Simulation summary

GGA-PBE run on rutile WO2 (P42/mnm) finished: volume = 11 Å³ per atom; vs lab value: WO2 (P21/c): volume = 11.09 Å³/atom (diffraction)
MACE-MPA-0 (machine-learned potential) run on FeB-type titanium monosilicide (Pnma, #62), uniaxially strained by -1% along [001] finished: volume = 15 Å³ per atom
GGA-PBE run on HfTaC2 (P4/mmm, #123) finished: volume = 12 Å³ per atom
PBE+U run on FeCrAsO5 (C2/c, #15) finished: volume = 12 Å³ per atom
SevenNet-l3i5 (machine-learned potential) run on ordered Ge0.25Si0.75O2 (Cmmm, #65) finished: volume = 8 Å³ per atom
RPBE run on Pt2BC2 (I4/mmm) finished: volume = 11 Å³ per atom
GGA-PBEsol run on Ga4AlPAs4 (Cm, #8), (001)-plane biaxial strain: +1.5% finished: volume = 23 Å³ per atom
PET-OMat-S (machine-learned potential) run on TaRuIrCo (Pmmm), -1.6% uniaxial strain along [100] finished: volume = 14 Å³ per atom
PW91 run on B20 cobalt monosilicide, (001)-plane biaxial strain: -1% finished: volume = 11 Å³ per atom
PET-MAD-S 1.6+D3(BJ) (machine-learned potential) run on CdZnSSe (Cm, #8), (010)-plane biaxial strain: +1.5% finished: volume = 24 Å³ per atom
GGA-PBE run on L12-ordered Fe3Pd, P = 3 GPa finished: volume = 13 Å³ per atom; vs lab value: Fe3Pd (Pm-3m) at ambient pressure: volume = 13.91 Å³/atom (diffraction)
LDA run on Ge2Si (Imm2, #44), P = 2 GPa finished: volume = 21 Å³ per atom
rev-vdW-DF2 run on HfSn3S8 (P-3m1, #164) finished: volume = 23 Å³ per atom
PBE+D3(BJ) run on ScNbS4 (P-6m2) finished: volume = 19 Å³ per atom
SevenNet-0+D3(BJ) (machine-learned potential) run on GaAlO3 (R3) finished: volume = 9 Å³ per atom
GGA-PBEsol run on AgLi5AlSn (R3m, #160), uniaxially strained by -2.4% along [0001] finished: volume = 16 Å³ per atom